First-principles data

r²SCAN predicts that CaAl$_{2}$Ge$_{2}$ (No. 164) has a formation energy of -0.48 eV per atom.
r2SCAN+U predicts that NiFe2O2F4 (P42/mnm) has a density of 4.64 g/cm³.
G0W0@r2SCAN gives Rb$_{2}$ZrBr$_{6}$ (No. 225) a calculated excess of the least direct gap over the band gap by G0W0, before the exciton of 0.00 eV.
r²SCAN predicts that Er2NiSb2 (P4/nmm) (remark: 4f moments left out) has a magnetic moment of 0.00 μB per atom.
r2SCAN+rVV10 predicts that ordered Cs$_{0.5}$K$_{0.5}$MgF$_{3}$ (No. 225) has a formation energy of -3.57 eV per atom.
r2SCAN+U predicts that MnFeO(PO$_{4}$) (No. 15) has a largest atomic moment of 4.18 μB, a magnetisation of 0.00 T and a lead of parallel spins over the best other order of -117.1 meV per magnetic atom.
GGA-PBE gives LiCu$_{3}$O$_{3}$ (No. 123) a formation energy of -0.70 eV per atom.
GGA-PBE predicts that niobium diboride (No. 141) has a density of 6.84 g/cm³, an energy above competing phases of 17 meV/atom, a cohesive energy of 7.21 eV/atom and a states at Fermi level of 0.35 per eV per atom. When NbB2 (P6/mmm) is measured, the cohesive energy is 480.3 kcal/mol (derived from formation enthalpy at 298 K). When NbB2 (hexagonal, P6/mmm) is measured, the density is 6.97 g/cm³.
HSEsol gives Cs$_{2}$HgPdBr$_{6}$ (No. 139) a calculated least direct gap of 2.48 eV, a density of 5.15 g/cm³ and an energy above competing phases of 5 meV/atom.
HSE gives β-tellurium trioxide a calculated least direct gap of 3.05 eV.
r2SCAN+rVV10 gives NiAs-type MnSe (P63/mmc) a density of 5.72 g/cm³, an energy above competing phases of -199 meV/atom and a cohesive energy of 4.01 eV/atom. When MnSe (Fm-3m) is measured, the density is 5.45 g/cm³. When MnSe (α, Fm-3m) is measured, the cohesive energy is 697.5 kJ/mol (298 K, mass spectrometry).
r2SCAN+rVV10 gives TlLaThS$_{4}$ (No. 24) a density of 6.93 g/cm³ and a cohesive energy of 5.55 eV/atom.
r²SCAN predicts that Pd$_{2}$ZrS$_{4}$ (No. 88) has a magnetic moment of 0.00 μB per atom.
r2SCAN+rVV10 predicts that ordered SrZnSb$_{1.5}$As$_{0.5}$ (No. 107) has a formation energy of -0.73 eV per atom.
r²SCAN predicts that Ni$_{3}$Pt$_{5}$Zn$_{2}$ (No. 65) has a density of 15.75 g/cm³, an energy above competing phases of 16 meV/atom, a cohesive energy of 4.85 eV/atom and a states at Fermi level of 0.68 per eV per atom.
HSE gives TlAl$_{3}$Te$_{5}$ (No. 36) a calculated band gap of 1.36 eV.
PBEsol+DMFT at 600 K, paramagnetic predicts that FeO (P42/mmc) (double counting: following, kelvin: 600) has a paramagnet's gap by DMFT of 1.1 eV, a paramagnet's largest lasting local moment along one axis by DMFT of 3.8 μB and a largest instantaneous local moment along one axis by DMFT of 3.86 μB.
r²SCAN gives KNa$_{2}$P (No. 225) a density of 2.10 g/cm³, an energy above competing phases of 25 meV/atom and a cohesive energy of 2.02 eV/atom.
r²SCAN predicts that Ba$_{2}$Cu$_{2}$S (No. 166) has a volume of 28.1 Å³ per atom.
GGA-PBE gives FeIr$_{2}$Sb$_{2}$ (No. 187) a formation energy of 0.12 eV per atom.
r²SCAN predicts that GdTh$_{2}$B$_{6}$C$_{3}$ (No. 191) has a shear modulus of 132 GPa and a Young's modulus of 318 GPa.
r2SCAN+rVV10 predicts that ThGeF$_{8}$ (No. 11) has a formation energy of -3.56 eV per atom.
r2SCAN+rVV10 predicts that strontium bromide iodide (No. 62) has a volume of 33.0 Å³ per atom.
r2SCAN+U gives Na4CuFe3O8 (R-3m) a magnetic moment of 0.00 μB per atom.
HSEsol predicts that ordered K$_{1.25}$Na$_{0.75}$S (No. 111) has a calculated band gap of 3.41 eV.
r2SCAN+rVV10 predicts that Cs$_{2}$KAs (No. 194) has a formation energy of -0.48 eV per atom.
r2SCAN+rVV10 predicts that cesium calcium chloride (No. 140) has a density of 3.00 g/cm³, an energy above competing phases of -19 meV/atom and a cohesive energy of 4.08 eV/atom. In the lab, CsCaCl3 (Pm-3m) shows a density of 2.9 g/cm³.
GGA-PBE predicts that stishovite (SiO2) (P42/mnm) has a calculated least direct gap of 5.04 eV. Measurements on it find an optical gap of 8.75 eV (single crystal, 290 K, optical absorption threshold).
LDA predicts that LaCuP (P-6m2) has a formation energy of -1.03 eV per atom.
r²SCAN gives Na$_{3}$LaAs$_{2}$ (No. 164) a density of 4.13 g/cm³, an energy above competing phases of 57 meV/atom and a cohesive energy of 3.07 eV/atom.
r²SCAN predicts that LiNiH$_{3}$ (No. 221) has a Bader charge of H of -0.38 e.
r2SCAN+U predicts that LiNi4FeF12 (I41md) has a formation energy of -2.47 eV per atom.